First-principles data

Ti3TaNb2Ru6 (space group P-3m1), (10-10) surface, 11.4 Å film / HSE06 / calculated band gap 0.0 eV
Hf3Ti3Ge2Si (space group P-62m), (10-10) surface, 18.1 Å film / r2SCAN / work function 3.8 eV
monoclinic PtSnSe₄ (space group C2/m), Bi_Se (next to 2 Pt and 1 Sn), 1 in 24 / HSE06+D3(BJ) / calculated widest DOS gap near the Fermi level E_F 0.477 eV / calculated HOMO-LUMO gap 0.000 eV
monoclinic YHOSe (space group P2₁/m), (010) slab, 13.8 Å film / HSE06 / specific surface energy 0.6 J m-2
tetragonal CdCs₂GeTe₄ (space group I4̄2m), (100) slab, 18.0 Å film / TM / electron affinity 4.0 eV
rhombohedral Ga₄NiPd₂Ca (space group R3̄m), (101̄0) slab, 3.6 Å film / HISS / calculated band gap 0.0 eV
rhombohedral TeSe₂ (space group R3̄m), freestanding sheet, 2 layers / optPBE-vdW (remark: doubtful: the reference from which the result counts may be unsound) / ionization energy 5.8 eV
CaY4Rh5 (space group P4/mmm) / PBEsol / formation energy from the elements -0.7 eV per atom
rhombohedral ScYLa₂ (space group R3m), (112̄0) slab, 7.0 Å film / HSE06 / calculated band gap 0.0 eV
RhMnTe, (110)-oriented film, about 11 Å thick (on the ordered crystal's own axes) / PBEsol / magnetization M 1.3 Bohr magnetons per atom
monoclinic La₄Te₃S₅ (space group P2) / PBEsol / volume 25 A^3/atom
tetragonal NiLa₂N₂ (space group I4/mmm) / OFR2 (remark: doubtful: the average over energy may be far from the value at the Fermi level itself, and can even change the other way) / density of states N(E) averaged over approximately E_F ± 0.4 eV 0.405 states/eV per atom
cubic SnAlNi (space group F4̄3m), V_Sn×, 24-atom cell, from the pure elements / LAK (remark: doubtful: it includes the strain energy of another functional's geometry) / E_form 2.5 eV
BaCu4P2 (space group C2/m) / PET-OMat-S (machine-learned potential) / bulk modulus 69 GPa
tetragonal InNb₃ (space group P4/mmm) / HSE06 / density of states N(E) averaged over approximately E_F ± 0.4 eV 0.473 states/eV per atom
Ba2MgAu4Ge3 (space group P-4m2) / r2SCAN+SOC / density of states N(E) averaged over approximately E_F ± 0.4 eV 0.416 states/eV per atom
tetragonal PdRb₂I₂Br₄ (space group I4/mmm), Cl_Br, 1 in 16 / HSE06 / calculated widest DOS gap near the Fermi level E_F 1.302 eV / calculated HOMO-LUMO gap 1.302 eV
monoclinic MoGe₂O₆ (space group C2/c), (001) slab, 5.3 Å film / r2SCAN / maximum atom-resolved spin moment 0.000 μB
monoclinic HfTlS₂Cl (space group P2₁/m), (001) slab, 8.4 Å film / MS1 / electron affinity 4.4 eV
CsCrTe2 (space group C2/m) / MACE-MPA-0 (machine-learned potential) / volume 34 A^3/atom
cubic ZnCoMn₂ (space group F4̄3m), (110) slab, 6.0 Å film / AM05 (remark: doubtful) / density of states N(E) averaged over approximately E_F ± 0.2 eV 1.313 states/eV per atom / spin polarization P close to the Fermi level 0.37 % / maximum atom-resolved spin moment 3.472 μB
Ba3SiO (space group Imma), Ge substituting for Si, 1 in 6 / r2SCAN / calculated widest DOS gap near the Fermi level E_F 0.228 eV / calculated HOMO-LUMO gap 0.228 eV [expt.: undoped Ba3SiO (orthorhombic inverse perovskite, Pnma): band gap = 0.62 eV (ceramic, 300 K, diffuse reflectance)]
cubic Rh₆Mn₂B (space group Fm3̄m), (111) slab, 13.4 Å film / r2SCAN / ⟨d_NN⟩ 2.188 Å / distance between the top and bottom atomic planes of the slab 11.32 Å / shortest interatomic distance 2.010 Å
CoFe (space group Pm-3m) / PBEsol / density of states N(E) averaged over approximately E_F ± 0.2 eV 0.819 states/eV per atom / mean Fermi velocity ⟨v_F⟩ 3.235 10⁵ m/s / spin polarization P close to the Fermi level -67.13 % / maximum atom-resolved spin moment 2.683 μB [expt.: ordered moment = 3 μB (B2, for Fe, ordered alloy, approximate value, polarised neutron diffraction)]